galena (PbS) (Fm-3m), +2.25% biaxial strain in the (001) plane, other dimensions held
functional: GW (G₀W₀@PBE)
theoretical E_gap: 0.93 eV
observed: unstrained PbS (Fm-3m): band gap 0.41 eV (bulk)

AlNbO4 (P-42_1m, no. 113)
functional: DFT (PBEsol)
electron effective mass: 2.35 m0

Ba3B2N4 (P2_12_12_1, no. 19)
functional: PET-MAD-S 1.6+D3(BJ) (machine-learned potential)
mean atomic volume: 19.1 A^3/atom
observed: volume 19.25 Å³/atom (diffraction)

ordered Ga1.5Al0.5O3 (Cm, no. 8), 2 GPa
functional: GFN1-xTB (tight binding)
mean atomic volume: 10.9 A^3/atom

Ni4GaGe3 (Pmc21)
functional: DFT (PBE)
largest on-site spin moment: 0.000 μ_B

zinc-blende CdS (F-43m), at 2 GPa
functional: DFT (PBEsol)
remark: doubtful
ε(0): 9.6
observed: CdS (P63mc) at ambient pressure: static permittivity 9.3

In2GaAlO6 (R3), +2.4% biaxial strain in the (0001) plane, other dimensions held
functional: DFT (PBEsol)
average nearest-neighbor distance: 2.012 Å
smallest first-neighbour distance of indium: 2.119 Å
longest In–neighbour distance in the first coordination sphere: 2.321 Å

NiB (Cmcm, no. 63)
functional: DFT (PBEsol)
electronic DOS in a window of about ±0.2 eV centered on the Fermi energy: 0.282 states/eV per atom
average electron speed at the Fermi level: 4.842 10⁵ m/s

Ge2SbGaTe5 (P3m1, no. 156)
functional: DFT-LDA
electronic DOS in a window of about ±0.2 eV centered on the Fermi energy: 0.273 states/eV per atom

ZnSnO3 (R32), +2% biaxial strain in the (0001) plane
functional: PBEsol+D3
mean atomic volume: 11.6 A^3/atom

ordered Sn0.5Si0.5O2 (F-43m, no. 216)
functional: r2SCAN meta-GGA
unit cell dimension a: 8.115 Å
theoretical density: 2.620 g/cm3
average nearest-neighbor distance: 1.658 Å

KSr2AsCl2 (P-6m2, no. 187)
functional: MACE-MPA-0 (machine-learned potential)
VRH shear modulus G: 11.18 GPa
isotropic Young's modulus in the Voigt–Reuss–Hill (VRH) scheme: 28.72 GPa
elastic stiffness constant C11: 44.41 GPa
elastic stiffness constant C12: 22.46 GPa
elastic stiffness constant C13: 5.87 GPa
elastic stiffness constant C33: 44.34 GPa

LaNiSi (I41md)
functional: DFT (PBEsol)
mean atomic volume: 19.7 A^3/atom

GaBSb2 (R3m, no. 160)
functional: WC
remark: doubtful
electronic DOS in a window of about ±0.2 eV centered on the Fermi energy: 0.066 states/eV per atom

Y2ScInN4 (R-3m, no. 166)
functional: DFT-LDA
mean atomic volume: 12.7 A^3/atom

MgHg4S5 (I-4)
functional: PET-MAD-S 1.6 (machine-learned potential)
bulk modulus: 55 GPa

Fe4OF7 (Pc, no. 7)
functional: r2SCAN meta-GGA
largest on-site spin moment: 3.990 μ_B

CdSnSTe (R3m, no. 160)
functional: DFT (PBE)
lowest Γ-point phonon frequency excluding acoustic modes (imaginary reported as negative): 58.29 cm-1

BaCaTi2O6 (Imm2, no. 44)
functional: TASK
reciprocal of the direction-averaged inverse hole effective mass: 1.427 m0

In3Ga5TeSe7 (Cm), +2.4% biaxial strain in the (100) plane
functional: PBE+D3(BJ)
unit cell dimension a: 32.95 Å
b-axis length: 3.994 Å
cell parameter along the c axis: 6.925 Å
theoretical density: 5.117 g/cm3
average nearest-neighbor distance: 2.538 Å
smallest first-neighbour distance of tellurium: 2.657 Å

hexagonal CdTe (P6_3mc, no. 186)
functional: optB86b-vdW
remark: doubtful: it includes the strain energy of another functional's geometry
relative energy (rocksalt phase = 0): -92.93 meV per atom

ilmenite-type MgSnO3 (R-3, no. 148)
functional: HSE06 hybrid DFT
theoretical minimum direct band gap: 4.615 eV

Li2AuGa (F-43m, no. 216)
functional: DFT (PBEsol)
electronic DOS in a window of about ±0.2 eV centered on the Fermi energy: 0.295 states/eV per atom
average electron speed at the Fermi level: 10.39 10⁵ m/s

LiAgTa2O6 (R3), -1% biaxial strain in the (0001) plane
functional: DFT (PBEsol)
ε_zz (z normal to the (0001) plane): 0.827 %